DFT results

PET-MAD-S 1.6 (machine-learned potential) gives MgLa₂TaO₆ in R3̄, rhombohedral ((112̄0) plane strained biaxially by -1%) a V/N of 12 Å3/atom. HSEsol predicts that a nanosheet of SnMoS₄ (remark: doubtful: the gap is so narrow that the bands may be crossed or inverted) has a calculated direct gap E_g,dir of 0.371 eV. PBEsol gives Pd8CuAuIn6 in I4/mmm a V/N of 16 Å3/atom. r2SCAN gives Zn₃Cd₃Se₅Te in C2/m, monoclinic a V/N of 22 Å3/atom. SOGGA predicts that Sc3AuIn2 in P4/mmm has an electronic DOS in a window of about ±0.2 eV centered on the Fermi energy of 0.907 states/eV per atom. LDA predicts that Ti₂I₅Br in Amm2, orthorhombic (+3% biaxial strain parallel to (001), zero out-of-plane strain) has an electronic DOS in a window of about ±0.2 eV centered on the Fermi energy of 1.199 states/eV per atom, an E(ε) − E(0) of 11.77 meV per atom and an average in-plane normal stress (+ tensile, − compressive) of 1.668 GPa. PBEsol+DMFT gives MnFeAu4Zn2 in P4/mmm a max. long-lived d moment (PM state) of 3.717 μB and a largest instantaneous d-shell magnetic moment of 3.808 μB. SevenNet-0 (machine-learned potential) predicts that Mg₄Zr₄NiPd₇ in Cm, monoclinic has a V/N of 18 Å3/atom. rVV10 predicts that InSbS3 in P3m1 (on the lattice of InSbSe3) has a reciprocal of the direction-averaged inverse hole effective mass of 0.794 m₀. r2SCAN gives CoNi2Cu2Al5 in P4mm a net magnetic moment μ of 0.1 μB per atom. r2SCAN predicts that Ru₃Pt₂NiAl₂ in P4/mmm, tetragonal (under +1.8% shear between [001] and [110]) has a mean NN distance of 2.576 Å, a smallest first-neighbour distance of ruthenium of 2.548 Å and a d_max from Ru to its first coordination shell of 2.773 Å. PET-OMat-S (machine-learned potential) predicts that Nb3Ge2 in P4/mbm has a C44 of 97.22 GPa and a VRH Poisson's ratio of 0.339. HSE06 predicts that Zr₈Cu₂FeNi in P422, tetragonal has a calculated E_gap of 0.0 eV. HSE06 gives SmS₂ in P2₁/c, monoclinic a largest on-site spin moment of 4.945 μB. MACE-MPA-0 (machine-learned potential) gives Cr₂TaMoC₄ in Pmm2, orthorhombic (-1.5% uniaxial strain parallel to [010]) a V/N of 10 Å3/atom. PBEsol predicts that BeMnO₂ in I4̄2d, tetragonal (remark: not the ground state) has a C44 of 97.51 GPa, a largest on-site spin moment of 4.358 μB, a VRH Poisson's ratio of 0.331, a longitudinal wave velocity of the polycrystalline aggregate of 7.720 km/s, an isotropic aggregate V_S of 3.878 km/s and a Debye temperature from elastic constants of 611.3 K. Experiment gives SrFeO3 (Pm-3m) an ordered moment of 2.96 μB (cubic perovskite, single crystal, for Fe, 2 K, single-crystal neutron diffraction). HSE06 gives cubic perovskite SrFeO₃ an electronic DOS in a window of about ±0.2 eV centered on the Fermi energy of 0.081 states/eV per atom, a spin polarization around the Fermi energy of 100 % and a largest on-site spin moment of 3.638 μB. PBEsol predicts that PdFeO₂ in R3̄m, rhombohedral has a net magnetic moment μ of 0.3 μB per atom. MACE-MPA-0 (machine-learned potential) gives KBeP in P6₃/mmc, hexagonal a lowest q = 0 optical phonon frequency ν_opt (minus sign if imaginary) of 75.00 cm⁻¹. SCAN+rVV10 predicts that Rh₅Al₃ in Cmmm, orthorhombic ((001) plane strained biaxially by +1%) has a calculated E_gap of 0.0 eV. r2SCAN predicts that NiMo₂Si₂ in C2/m, monoclinic (+1% uniaxial strain parallel to [001]) has an a-axis length of 9.752 Å, a b of 3.488 Å, a lattice constant c of 8.978 Å, a theoretical density of 7.672 g/cm³, a mean NN distance of 2.308 Å and a smallest first-neighbour distance of silicon of 2.152 Å. In experiments on LaLuO3 (Pnma), the optical gap is 5.6 eV (at an unstated temperature, on a single crystal). HSE06@PBE predicts that orthorhombic LaLuO₃ (remark: doubtful: a single step from semilocal orbitals may not be sound here) has a calculated direct gap E_g,dir of 7.502 eV. HSE06 gives Hf₅TaVC₃ in P3m1, trigonal an electronic DOS in a window of about ±0.2 eV centered on the Fermi energy of 0.210 states/eV per atom, a spin polarization around the Fermi energy of 3.80 % and a largest on-site spin moment of 2.232 μB. PBEsol gives FePd2Se2 in Ibam (-2.4% uniaxial strain along [010]) a d_max from Fe to its first coordination shell of 2.802 Å and an average strain perpendicular to the loading direction of 0.788 %. PET-OMAD-S (machine-learned potential) gives SrPdSn₄ in Cmcm, orthorhombic a lowest q = 0 optical phonon frequency ν_opt (minus sign if imaginary) of 36.88 cm⁻¹. r2SCAN gives HfZrAg₈ in C2/m, monoclinic (+3.6% uniaxial strain parallel to [100]) (remark: doubtful) an E(ε) − E(0) of 6.078 meV per atom. Experiment gives unstrained CoGe (P213) a band gap of 0 eV (metallic, no gap). r2SCAN+rVV10 gives B20 CoGe ((111) plane strained biaxially by +0.75%) a calculated E_gap of 0.0 eV. As measured, Cu2ZnGeS4 (I-42m) has a Debye temperature of 340 K (polycrystal, from elastic constants, from ultrasonic pulse-echo speeds of sound). HSE12s gives kesterite Cu₂ZnGeS₄ in I4̄, tetragonal a Debye temperature from elastic constants of 354.8 K. rVV10 gives SnTiMoSe6 in P3m1 a V/N of 24 Å3/atom. PBEsol gives V2FeCo3 in C2 (+4.5% biaxial strain in the (001) plane) an a-axis length of 4.481 Å, a b of 7.936 Å, a lattice constant c of 4.155 Å, a theoretical density of 7.975 g/cm³, a mean NN distance of 2.408 Å and a smallest first-neighbour distance of cobalt of 2.391 Å. PBEsol+DMFT predicts that MnSn2TaO8 in Cmm2 has a max. long-lived d moment (PM state) of 3.893 μB and a largest instantaneous d-shell magnetic moment of 3.967 μB. r2SCAN+rVV10 predicts that HfTiMoPd in P4mm has a V/N of 17 Å3/atom.